monoclinic ZrO2 (space group P21/c, no. 14), uniaxial strain ε = +2% along [001] | GLLB-SC | calculated smallest direct gap 6.756 eV [observed: unstrained ZrO2 (monoclinic, P21/c): smallest direct gap = 5.3 eV (electron energy loss spectroscopy)]
ScGaAl2N4 (space group P-42m, no. 111), 10 GPa | HSE | calculated smallest direct gap 4.895 eV
Ga2AlSb3 (space group Pm, no. 6), uniaxial strain ε = -1% along [001] | HSE06@PBE | calculated smallest direct gap 0.879 eV
omeiite (OsAs2) (space group Pnnm), +1.5% biaxial strain in the (010) plane | GGA-PBE | calculated smallest direct gap 0.831 eV
ZrS2, two-dimensional crystal, ε_biax = +3% in plane | WC | calculated smallest direct gap 0.965 eV
KLiBi2O6 (space group R32), at 12 GPa | mBJ | calculated smallest direct gap 0.962 eV
Zn6S5Se (space group P3m1, no. 156), biaxial ε∥ = -2%, (0001) plane | HSE06@PBE | calculated smallest direct gap 2.690 eV
SbP4TaO10 (space group Pc, no. 7), -1.5% (010) biaxial strain, out-of-plane dimension fixed | HSE06+D3(BJ) | calculated smallest direct gap 2.647 eV
Li4TiCO6 (space group C2, no. 5) | HSE | calculated smallest direct gap 6.115 eV
tetragonal WO3 (space group P4/ncc, no. 130) | HSE06@PBE | calculated smallest direct gap 2.636 eV [observed: WO3 (P21/c): smallest direct gap = 3.5 eV (direct optical gap, photoelectrochemical)]
rock-salt LiCl | r²SCAN | calculated smallest direct gap 7.440 eV [observed: band gap = 9.4 eV (NaCl structure)]
InGaSSe (space group P-6m2, no. 187) | HSE | calculated smallest direct gap 1.467 eV